DFT results

We ran PET-OMat-S+D3(BJ) (machine-learned potential) on wurtzite GaN (P63mc) and found that its cell volume per atom is 11.5 Å³/atom. When it is measured, the volume is 11.52 Å³/atom (diffraction).

When Pd2 Sn1 Y1 (Fm3̄m, #225) (pressurized to 2.5 GPa) is calculated with r2SCAN, the lattice constant a is 6.707 Å, the calculated density is 9.255 g/cm3, the average distance from each atom to its closest neighbor is 2.904 Å, the distance from palladium to the closest atom in its first coordination shell is 2.904 Å, the d_max from Pd to its first coordination shell is 2.904 Å and the volume change is -1.965 %. As measured, Pd2 Sn1 Y1 (Fm-3m) at ambient pressure has a = 6.719 Å (diffraction).

When Nb1 Pt4 (I4/m, #87) is calculated with HSE06, the theoretical band gap is 0.00 eV.

We ran rigid-ion Morse (force field) on MnNiO2 (Cmmm) (at 8 GPa) and found that its cell volume per atom is 9.6 Å³/atom.

When blue gold (AuIn₂) (under uniaxial strain of -0.8% in the [111] direction) is calculated with HISS (remark: without LO-TO splitting), the maximum zone-center phonon frequency (no LO-TO splitting) is 126 cm⁻¹.

We ran r2SCAN+rVV10 on SnCl2 (C2/m) and found that its theoretical band gap is 2.25 eV. In experiments on SnCl2 (Pnma), the band gap is 3.9 eV (300 K, diffuse reflectance).

When Cu1 H6 Ir1 K2 (P3̄m1, #164) is calculated with rev-vdW-DF2, the cell volume per atom is 13.7 Å³/atom.

When C1 Hf4 N1 Si2 (P3̄m1, #164) is calculated with PBEsol, the density of states N(E) averaged over approximately EF ± 0.2 eV is 0.330 states/eV per atom, the G_VRH is 112.6 GPa, the isotropic Young's modulus in the Voigt–Reuss–Hill (VRH) scheme is 280.1 GPa, the elastic stiffness constant C11 is 297.9 GPa, the elastic stiffness constant C12 is 99.18 GPa and the elastic stiffness constant C13 is 131.8 GPa.

We ran r2SCAN on half-Heusler NbIrGe (F-43m) and found that its hole effective mass mh* harmonically averaged over directions is 0.650 mₑ.

We ran HSE06 on Ba2Ag2SeTeF2 (P4mm) and found that its theoretical minimum direct band gap is 2.205 eV.

When InSe3 (P1) is calculated with rVV10 (remark: doubtful), the hole effective mass mh* harmonically averaged over directions is 0.938 mₑ.

When Ca4 N1 P1 Te1 (Cmcm, #63) is calculated with PBEsol, the hole effective mass mh* harmonically averaged over directions is 0.301 mₑ, the G_VRH is 36.15 GPa, the isotropic Young's modulus in the Voigt–Reuss–Hill (VRH) scheme is 89.29 GPa, the Voigt-Reuss-Hill Poisson ratio ν_VRH is 0.235 and the isotropic aggregate VP is 5.568 km/s.

We ran PBEsol on Al3 As1 Ga2 P4 (Imm2, #44) (pressurized to 8 GPa) and found that its lowest zone-centre optic mode frequency (negative when imaginary) is 67.67 cm⁻¹.

We ran SevenNet-0 (machine-learned potential) on Al8 Ni3 Pt1 (Pm3̄m, #221) and found that its cell volume per atom is 15.6 Å³/atom.

We ran HSEsol on LuZr3In2 (P-3m1) (on the lattice of HfZr3In2) and found that its theoretical band gap is 0.00 eV.

We ran PBEsol on CuGaGe (P4/nmm) and found that its E_f is -0.02 eV per atom.

We ran DD-r2SCANH on wurtzite BeO (P63mc) (at 2 GPa) and found that its theoretical minimum direct band gap is 11.61 eV. As measured, BeO (P63mc) at ambient pressure has a band gap of 10.6 eV.

When Pt1 Sb1 Te1 (Pmn2₁, #31) is calculated with HSEsol, the density of states N(E) averaged over approximately EF ± 0.2 eV is 0.427 states/eV per atom.

We ran r2SCAN+D3(BJ) on ordered SiTe₀.₅S₁.₅ (Cm, #8) and found that its average distance d_avg from S to the 2 nearest atoms is 2.140 Å and its average distance d_avg from Te to the 2 nearest atoms is 2.489 Å.

We ran r2SCAN on ordered SrS₀.₅Se₀.₅ (R3̄m, #166) and found that its ΔE relative to P4/mmm is -8.14 meV per atom.

When Al2 Cu1 Pt1 Ti2 (P6̄m2, #187) is calculated with MACE-MPA-0 (machine-learned potential), the G_VRH is 57.13 GPa, the isotropic Young's modulus in the Voigt–Reuss–Hill (VRH) scheme is 150.3 GPa, the elastic stiffness constant C11 is 284.3 GPa, the elastic stiffness constant C12 is 124.0 GPa, the elastic stiffness constant C13 is 85.63 GPa and the elastic stiffness constant C33 is 147.9 GPa.

We ran MACE-MPA-0 (machine-learned potential) on AgCuIn4 (P4/mmm) and found that its E_f is -0.02 eV per atom.

We ran r2SCAN+rVV10 on P2 Sn2 Te5 (P3̄m1, #164) and found that its cell volume per atom is 28.3 Å³/atom.

When Al2 Ga1 N5 Sc2 (I4̄m2, #119) is calculated with PBEsol, the Debye temperature from elastic constants is 579.7 K.

When Al1 Ga1 S2 Se1 (Cm, #8) (-0.5% (100) biaxial strain) is calculated with SG4 (remark: without LO-TO splitting), the maximum zone-center phonon frequency (no LO-TO splitting) is 490 cm⁻¹.

We ran LDA on C2 In1 K1 O6 (R3̄, #148) (-0.8% (0001) biaxial strain) and found that its theoretical minimum direct band gap is 4.400 eV.

When Ca3SnPb2Te6 (C2/m) is calculated with LDA, the hole effective mass mh* harmonically averaged over directions is 0.074 mₑ and the ΔE_mix vs. P4/mmm CaSnTe₂ and P4/mmm CaPbTe₂ is -0.069 meV per atom.

We ran HSE06 on NiNbVO6 (P1) and found that its hole effective mass mh* harmonically averaged over directions is 1.376 mₑ and its maximum spin magnetic moment on a single atom is 1.752 μB.

When Mo2 S3 Se3 V1 (P3m1, #156) is calculated with PBEsol (remark: doubtful: it includes the strain energy of another functional's geometry), the E_f is -0.67 eV per atom.

We ran PBEsol on lithium scandate (LiScO₂) (I4̄2d, #122) and found that its hole effective mass mh* harmonically averaged over directions is 3.047 mₑ, its G_VRH is 22.98 GPa, its isotropic Young's modulus in the Voigt–Reuss–Hill (VRH) scheme is 62.49 GPa, its elastic stiffness constant C11 is 75.21 GPa and its elastic stiffness constant C12 is 68.12 GPa.

We ran PBEsol on Al1 Ga3 P2 Sb2 (C2, #5) (-3% (100) biaxial strain) and found that its cell volume per atom is 23.2 Å³/atom.

When Ba2 La1 Pt3 Sn3 (R32, #155) is calculated with HSEsol (remark: doubtful: the cell and its end members may not have kept one structure), the ΔE_mix vs. P6̄m2 BaPtSn and P6̄m2 LaPtSn is 38.33 meV per atom.